Computed values

Experimentally, In0.5Ga0.5N (alloy, wurtzite, P63mc) has a band gap of 1.75 eV (film, 295 K, optical absorption). According to DFT-PBEsol, GaInN$_{2}$ (space group R$\bar{3}$m) (4 GPa) has a calculated smallest direct gap of 0.705 eV. At the DFT-PBE level, In2GaN2As (space group P3m1) (-2% uniaxial strain along [0001]) shows a calculated band gap of 0.0 eV. According to DFT-PBEsol, MgO$_{4}$Zn$_{3}$ (space group I$\bar{4}$2m) (+3% (001) biaxial strain) has a lattice constant a of 4.691 Å, a lattice constant c of 8.655 Å, a density of 4.961 g/cm³, a mean distance to the nearest neighbour of 1.978 Å, a shortest distance from O to its first shell of neighbours of 1.975 Å and a longest distance from O to its first shell of neighbours of 1.982 Å. At the DFT-PBE level, Sn2Ge3Se3Te2 (space group R3m) shows a hole mass (harmonic mean over directions) of 0.159 m_e, a shear modulus (Hill average) of 14.91 GPa, a Young's modulus (Hill average) of 38.79 GPa, a Poisson's ratio (Hill average) of 0.301 and a longitudinal speed of sound in a polycrystal of 3.037 km/s. According to DFT-PBE, Cl$_{4}$IK$_{5}$ (space group P4/mmm) (remark: doubtful) has a hole mass (harmonic mean over directions) of 0.858 m_e. According to rev-vdW-DF2, CuSn2GeO4 (space group Cm) has a net magnetic moment of 0.1 μB/atom. At the DFT-HSE06 level, SnGeSi2O8 (space group Pmmm) shows a calculated smallest direct gap of 3.676 eV. At the revTPSS level, AgLuS$_{2}$ (space group R$\bar{3}$m) (in the unit cell of KLuS$_{2}$) shows a hole mass (harmonic mean over directions) of 0.413 m_e. At the DFT-PBEsol level, an atomically thin sheet of Bi$_{2}$GeSeTe$_{3}$ (remark: doubtful) shows an ionization energy of 5.1 eV. According to DFT-PBEsol, CuPt-ordered Ga2AsSb (space group R3m) has a volume of 26 Å³/atom. According to rev-vdW-DF2, GeSi4C4Sn (space group P3m1) (at 6 GPa) has a volume of 13 Å³/atom. In the lab, NaO3W (Pm-3m) shows a volume of 11.50 Å³/atom (diffraction). At the DFT-PBEsol level, cubic NaO$_{3}$W shows a volume of 12 Å³/atom. According to SevenNet-0 (machine-learned potential), MgHg2S2Se (space group P3m1) (remark: without LO-TO splitting) has a highest zone-center phonon frequency of 306 cm-1. At the MACE-MPA-0+D3(BJ) (machine-learned potential) level, Hg$_{2}$Se$_{4}$Sn (space group I$\bar{4}$) (-1% (001) biaxial strain) shows an energy relative to the unstrained cell of 0.808 meV/atom and a mean in-plane stress, positive in tension of -0.462 GPa. According to RPBE, CoHfNiSi$_{2}$ (space group I$\bar{4}$m2) (+2.4% (110) biaxial strain) has a calculated band gap of 0.0 eV. According to SCAN, As$_{3}$Ga$_{2}$In$_{2}$Sb (space group Cm) (remark: doubtful: it includes the strain energy of another functional's geometry) has a formation energy of -0.3 eV/atom.